Ti5PtBi2 in I4/mcm by DFT (PBE) => heat of formation -0.35 eV/atom
CsNaCd2S3 in R3m by hybrid DFT (HSE06) => V/N 27.6 Å³/atom
Nb$_2$NiB$_2$ in P4/mbm by DFT (r2SCAN) => crystallographic density D$_x$ 7.86 g/cm³, E$_{hull}$ (compound itself excluded from the hull) 71 meV/atom, atomisation energy per atom 6.61 eV/atom, DOS at E$_F$ 0.54 per eV per atom
Li$_2$PdO$_2$ in Immm by r²SCANh => magnetic moment 0.00 Bohr magnetons per atom
Li$_4$AgCrCl$_8$ in Cmmm by r²SCAN+U (remark: the magnetic order is undecided) => site magnetic moment (max.) 2.76 μ_B, saturation magnetisation μ_0M_s 0.13 T, lowest energy among non-FM spin configurations, referenced to FM 0.0 meV per magnetic atom
LiGdSiSe$_4$ in Pnma by DFT (r2SCAN) (remark: the magnetic order is undecided) => magnetic moment 0.00 Bohr magnetons per atom
Ba2Y2Co4O11 in P4/mmm by DFT (r2SCAN) => magnetic moment 0.05 Bohr magnetons per atom
FeAsO$_4$ in I4$_1$md, transition: Néel by r²SCAN+rVV10 fit to orders, mean field => molecular-field Néel point (fit to ordered spin states) 449 K
Nb$_2$RuB$_2$ in P4/mnc by DFT (PBE) => V/N 11.9 Å³/atom
YbLuGa4 in Imm2 by DFT (r2SCAN) => bulk elastic modulus 74 GPa
Tl3TaS4 in P-43n by r²SCAN+rVV10 => crystallographic density D$_x$ 5.97 g/cm³, E$_{hull}$ (compound itself excluded from the hull) 124 meV/atom, atomisation energy per atom 4.13 eV/atom
LuGeCl$_7$ in P$\bar{3}$ by the Bethe-Salpeter equation (on r²SCAN's bands) => E$_b$^BSE (lowest singlet exciton) 2.984 eV, first bright exciton energy above S$_1$ 663 meV, energy spacing from the lowest singlet exciton (S$_1$) to the first nondark one 663 meV, first bright exciton's total oscillator strength 0.22 per nm³, oscillator strength f of the lowest-energy bright exciton, maximized over light polarization 0.3 per nm³, ΔE$_{ST}$ 434.4 meV
HgF$_2$ in I4/mcm by DFT (PBE) => V/N 14.9 Å³/atom [experiment: HgF2 (Fm-3m): volume = 14.17 Å³/atom (diffraction)]
orthorhombic perovskite CaZrS$_3$ by hybrid DFT (HSE06) => calculated bandgap 2.02 eV
La$_2$Cu$_2$Br in R$\bar{3}$m by DFT (PBE) => crystallographic density D$_x$ 6.11 g/cm³, E$_{hull}$ (compound itself excluded from the hull) -13 meV/atom, atomisation energy per atom 4.08 eV/atom, DOS at E$_F$ 0.83 per eV per atom
NbS$_4$ in C2/m by HSEsol => heat of formation -0.77 eV/atom